Calculated properties

| crystal | symmetry | case | method | remark | result | experimental value |
|---|---|---|---|---|---|---|
| Ca₂Pd₃Sb | R3̄m | - | TM | - | average volume per atom 19.9 A^3/atom | - |
| TiAu₄ | I4/m | (110) biaxial strain, ε = +0.8% | r2SCAN+D3(BJ)-ATM | doubtful: the average over energy may be far from the value at the Fermi level itself, and can even change the other way | density of states N(E) averaged over approximately EF ± 0.2 eV 0.649 states/eV per atom | - |
| In₂Ga₂N₃As | Pmm2 | - | DFT (PBEsol) | - | formation energy from the elements -0.08 eV atom⁻¹ | - |
| CsKAuBi | Ama2 | - | HSE06 hybrid DFT | - | bulk modulus K 13 GPa | - |
| ordered Na₀.₅Rb₀.₅BiSe₂ | C2 | - | DFT (PBEsol) | doubtful: two programs disagree under PBEsol | direction-averaged hole mass mh (harmonic mean) 2.157 m₀ | - |
| Mg2Cd5STe6 | R3m | +1.2% biaxial strain in the (0001) plane | r2SCAN meta-GGA | - | average volume per atom 33.7 A^3/atom | - |
| Rb2YScS4 | P2/m | - | SevenNet-0 (machine-learned potential) | - | bulk modulus K 46 GPa | - |
| PtTe₅ | Cmmm | at 1.5 GPa | WC | - | density of states N(E) averaged over approximately EF ± 0.2 eV 0.331 states/eV per atom | - |
| Ni₂SnSb | P6̄m2 | - | HSE06 hybrid DFT | - | calculated energy band gap 0.00 eV | - |
| BaMgPdZn | Cm | - | r2SCAN meta-GGA | - | average volume per atom 26.5 A^3/atom | - |
| B₅N₃PAs | Imm2 | at 6 GPa | DFT (PBEsol) | - | wavenumber of the lowest-lying optical phonon at the Brillouin zone centre (negative if imaginary) 146.9 cm⁻¹; lattice thermal conductivity (κxx + κyy + κzz)/3 at room temperature 110.8 W/(m K); directionally averaged lattice thermal conductivity at room temperature without isotope scattering 117.3 W/(m K) | - |
| Ta₂Pd | I4/mcm | - | PET-MAD-S 1.6 (machine-learned potential) | - | G_VRH 43.14 GPa; E_VRH 120.5 GPa; ΔE (vs. P4/nmm phase) 149.6 meV per atom; Poisson's ratio (Hill) 0.397; polycrystalline longitudinal sound velocity 4.109 km s⁻¹; S-wave velocity of the polycrystalline material 1.699 km s⁻¹ | - |
| TeAsBr | P3m1 | with the lattice vectors of TeAsCl | DD-r2SCANH | - | calculated minimum direct band gap 1.323 eV | - |
| YPt₃P | I4mm | - | BEEF-vdW | - | density of states N(E) averaged over approximately EF ± 0.2 eV 0.421 states/eV per atom | - |
| Ca₃Al | Pm3̄m | - | PET-OMat-S (machine-learned potential) | - | G_VRH 10.49 GPa; E_VRH 27.52 GPa; C11 28.47 GPa; C12 22.48 GPa; C13 22.36 GPa; C33 28.63 GPa | - |
| Nb₆CN₂ | P3̄1m | - | HSE06 hybrid DFT | - | density of states N(E) averaged over approximately EF ± 0.4 eV 0.279 states/eV per atom; G_VRH 132.3 GPa; E_VRH 342.9 GPa; C11 451.7 GPa; C12 194.5 GPa; C13 189.4 GPa | - |
| AlB2P3 | P3m1 | +0.75% uniaxial strain along [0001] | r2SCAN meta-GGA | - | strain-induced change in total energy 0.756 meV per atom; longitudinal stress in uniaxial tension (+) or compression (−) 2.359 GPa | - |
| Mg₂GeO₄ | Imma | at 12 GPa | rigid-ion Morse (force field) | - | average volume per atom 9.9 A^3/atom | Mg2GeO4 (Fd-3m) at ambient pressure: volume 10.01 Å³/atom (diffraction) |
| MgCd3Hg2Te6 | P3m1 | +3.6% uniaxial strain along [1-100] | TPSSh | - | calculated minimum direct band gap 0.695 eV | - |
| Hf₃Pd₂Zn | P4mm | - | HSE06 hybrid DFT | - | density of states N(E) averaged over approximately EF ± 0.2 eV 0.617 states/eV per atom | - |
| SrAg2PbS4 | I-42m | +1.5% uniaxial strain along [100], other dimensions held | DFT (PBEsol) | without LO-TO splitting | ω_max(Γ) 302 cm⁻¹ | - |
| InVO₄ | Pnc2 | - | r2SCAN meta-GGA | - | formation energy from the elements -2.22 eV atom⁻¹ | - |
| ZrCu₂Sn | P6₃/mmc | - | MS0 | - | density of states N(E) averaged over approximately EF ± 0.2 eV 0.222 states/eV per atom | - |
| B₂Al₂PAs₃ | Cm | - | HSE06 hybrid DFT | - | calculated energy band gap 1.07 eV | - |
| RuRh | Pmmn | with the lattice vectors of RuPt | AM05 | - | calculated energy band gap 0.00 eV | - |
| NbRuPdCu | Pmmm | - | optB88-vdW | - | density of states N(E) averaged over approximately EF ± 0.2 eV 0.318 states/eV per atom; Fermi velocity averaged over the Fermi surface 4.275 10⁵ m/s | - |
| Ti4CN2O | P2/m | - | DFT (PBEsol) | - | elastic-constant Debye temperature TD 898.0 K | - |
| LiCu₂Si | Fm3̄m | at 10 GPa | DFT (PBEsol) | - | length of lattice vector a 5.552 Å; density ρ 6.291 g/cm³; mean distance to the closest neighbouring atom 2.404 Å; shortest bond length from Li to its first coordination sphere 2.404 Å; distance from Li to its farthest first-shell neighbor 2.404 Å; volumetric strain -6.941 % | LiCu2Si (Fm-3m) at ambient pressure: a = 5.776 Å (diffraction) |
| ZnAu | P3̄m1 | superlattice with 3/3 periodicity | r2SCAN meta-GGA | - | density ρ 13.59 g/cm³; mean distance to the closest neighbouring atom 2.709 Å; length of lattice vector a 2.876 Å; cell parameter along the c axis 13.42 Å; average distance d_avg from Au to the 12 nearest atoms 2.891 Å; average distance d_avg from Zn to the 12 nearest atoms 2.773 Å | - |
| AsCrF6 | R-3 | - | r2SCAN50 | - | magnetic moment 0.38 μB/atom | - |
| C54 TiSi2 | Fddd | -1.2% uniaxial strain along [001] | DFT-LDA | - | density of states N(E) averaged over approximately EF ± 0.2 eV 0.369 states/eV per atom | - |
| Be4SO3 | P-43m | - | AM05 | - | average electronic part of the relative permittivity 3.919; zero-frequency electronic refractive index (directional average) 1.980; birefringence (ne − no) 0.000 | - |